Computed values

Task: estimate the HSE06 result for sodium tetratellurite in P-1.
Answer: calculated minimum direct band gap 4.23 eV and calculated band gap with SOC 4.08 eV

When GaSe (P63/mmc) is measured, the smallest direct gap is 1.97 eV (powder, diffuse reflectance), the band gap is 2.0 eV and the density is 5.03 g/cm³ (hexagonal).
Task: estimate the HSE06+D3 result for β-GaSe in P63/mmc.
Answer: calculated minimum direct band gap 1.82 eV, calculated band gap with SOC 1.73 eV, mass per unit volume 5.21 g/cm3 and energy relative to competing phases -84 meV per atom

Q: What does HSE06 give for Li4Ca3Si2N6 in C2/m?
A: The calculated minimum direct band gap is 3.60 eV.

Task: estimate the HSE06 result for MoYN3 in C2/c.
Answer: calculated minimum direct band gap 3.20 eV and calculated band gap with SOC 2.97 eV

Q: What does HSE06 give for Hf3Sc4O12 in P-1?
A: The calculated minimum direct band gap is 6.09 eV.

Q: What does HSE06 give for BeAg2SiSe4 in I-4?
A: The calculated minimum direct band gap is 2.45 eV and the calculated band gap with SOC is 2.40 eV.

Task: estimate the HSE06 result for defect chalcopyrite ZnGa2S4 in I-4.
Answer: calculated minimum direct band gap 3.60 eV and calculated band gap with SOC 3.56 eV

Q: What does HSE06 give for Te2Se in P63mc?
A: The calculated minimum direct band gap is 0.70 eV and the calculated band gap with SOC is 0.13 eV.

Measurements on Mg2GeO4 (spinel, Fd-3m) find an optical gap of 5.1 eV (film, spectroscopic ellipsometry).
Task: estimate the HSE06 result for α-magnesium orthogermanate.
Answer: calculated minimum direct band gap 5.45 eV and calculated band gap with SOC 5.45 eV

Experimentally, Ba0.5Sr0.5TiO3 (alloy, Pm-3m) has an optical gap of 3.05 eV (film, spin-coated at 5500 rpm on Si, annealed at 850 C, Tauc plot from reflectance). Experimentally, BaSrTi2O6 (alloy, Pm-3m) has a smallest direct gap of 3.96 eV (film, optical transmittance).
Task: estimate the r2SCANh result for BST50 in P4/mmm.
Answer: calculated minimum direct band gap 3.27 eV, calculated band gap with SOC 3.04 eV, mass per unit volume 5.66 g/cm3 and energy relative to competing phases 5 meV per atom

Experiment gives CuTe2I (P21/c) an optical gap of 1.2 eV (single crystal, 298 K, spectral reflectance).
Q: What does r2SCAN+rVV10 give for CuTe2I in P2_1/c?
A: The calculated minimum direct band gap is 0.95 eV.

Task: estimate the HSE06 result for ilmenite-type VCuO3 in R-3.
Answer: calculated minimum direct band gap 1.48 eV

Q: What does r2SCAN+rVV10 give for Zn2CdMg2Te5 in I-4m2?
A: The calculated minimum direct band gap is 1.91 eV.

Q: What does HSE06 give for Ni3(BO3)2 in Pnnm?
A: The calculated minimum direct band gap is 5.02 eV.

Experimentally, Ba3Y4O9 (R3) has a band gap of 5.59 eV (powder, diffuse reflectance).
Q: What does HSE06 give for Ba3Y4O9 in R3?
A: The calculated minimum direct band gap is 5.18 eV and the mass per unit volume is 5.59 g/cm3.

Experiment gives Cu2ZnSiSe4 (Pmn21) a smallest direct gap of 2.35 eV (wurtz-stannite, 300 K) and a band gap of 2.15 eV (wurtz-stannite, indirect, E perpendicular to c, extrapolated to 0 K).
Q: What does HSE06 give for wurtzite-stannite copper zinc silicon selenide?
A: The calculated minimum direct band gap is 1.72 eV and the calculated band gap with SOC is 1.68 eV.

Q: What does HSE06 give for KTeS3 in P-1?
A: The calculated minimum direct band gap is 2.29 eV and the calculated band gap with SOC is 2.18 eV.

Q: What does HSE06 give for CuAu2AsS4 in I-42m?
A: The calculated minimum direct band gap is 0.25 eV, the calculated band gap with SOC is 0.14 eV, the mass per unit volume is 6.56 g/cm3 and the energy relative to competing phases is 176 meV per atom.

Task: estimate the r2SCAN result for La2ZrS5 in Pnma.
Answer: calculated minimum direct band gap 1.42 eV

Measurements on Mo2TeSe3 (alloy, P63/mmc) find an optical gap of 1.42 eV (1 layer, photoluminescence peak).
Task: estimate the HSE06 result for Mo2TeSe3 in P3m1.
Answer: calculated minimum direct band gap 1.34 eV and calculated band gap with SOC 1.05 eV

When Sr2SnO4 (Cmce) is measured, the optical gap is 4.6 eV (roughly, at an unstated temperature, by optical absorption).
Task: estimate the HSE06 result for strontium orthostannate in Cmce.
Answer: calculated minimum direct band gap 4.81 eV, mass per unit volume 5.73 g/cm3 and energy relative to competing phases -11 meV per atom

Task: estimate the HSE06 result for In6Ca2BaO12 in P-6.
Answer: calculated minimum direct band gap 3.66 eV, calculated band gap with SOC 3.65 eV, mass per unit volume 6.63 g/cm3 and energy relative to competing phases 6 meV per atom

Task: estimate the r2SCANh result for ScBiSe3 in P2_1/m.
Answer: calculated minimum direct band gap 1.93 eV, calculated band gap with SOC 1.02 eV, mass per unit volume 5.81 g/cm3 and energy relative to competing phases 26 meV per atom

Task: estimate the HSE06 result for MoCaBa2O6 in Fm-3m.
Answer: calculated minimum direct band gap 3.53 eV and calculated band gap with SOC 3.47 eV

In experiments on Al2Te3 (hexagonal, P63mc), the band gap is 2.2 eV. In experiments on Al2Te3 (phase not stated), the band gap is 2.4 eV.
Task: estimate the HSE06 result for aluminium telluride in Cc.
Answer: calculated minimum direct band gap 2.30 eV and calculated band gap with SOC 2.01 eV

Q: What does HSE06+D3 give for ZnHgS2 in R3m?
A: The calculated minimum direct band gap is 1.49 eV, the calculated band gap with SOC is 1.48 eV, the mass per unit volume is 6.25 g/cm3 and the energy relative to competing phases is 36 meV per atom.

Task: estimate the HSE06 result for TaBa2N3 in C2/c.
Answer: calculated minimum direct band gap 3.01 eV and calculated band gap with SOC 2.99 eV

Task: estimate the HSE06 result for GaMnLa3S7 in P6_3.
Answer: calculated minimum direct band gap 3.14 eV and calculated band gap with SOC 3.03 eV

Q: What does HSE06 give for Au2Sr5O8 in I4/mmm?
A: The calculated minimum direct band gap is 2.98 eV.

Task: estimate the HSE06 result for CuZnAuSiSe2S2 in P21.
Answer: calculated minimum direct band gap 2.33 eV

Task: estimate the HSE06+D3 result for AlCdSbTe in Pmn2_1.
Answer: calculated minimum direct band gap 2.06 eV, calculated band gap with SOC 1.83 eV, mass per unit volume 5.30 g/cm3 and energy relative to competing phases 7 meV per atom

When In0.75Ga0.25P (P63mc) is measured, the band gap is 1.6 eV (nanostructure, 10 K, photoluminescence assigned to band-to-band emission).
Q: What does HSE06 give for In3GaP4 in P-43m?
A: The calculated minimum direct band gap is 1.64 eV.